Simulation summary

Tl8HgO4 in C2/m by r2SCAN+rVV10 → volume 26.3 Å³/atom
C₂H₅ClN₆PbS in P2₁/c, No. 14 by r2SCAN+rVV10 → volume 12.0 Å³/atom; vs experimental value: volume = 12.27 Å³/atom (296 K, diffraction)
BiSc₂IrO₈ in Cmmm, No. 65 by DFT (r2SCAN) → volume 12.2 Å³/atom
Sr2ZnReO6 in P21/c by DFT (r2SCAN) → volume 12.4 Å³/atom; vs experimental value: Sr2ZnReO6 (I4/m): volume = 12.46 Å³/atom (diffraction)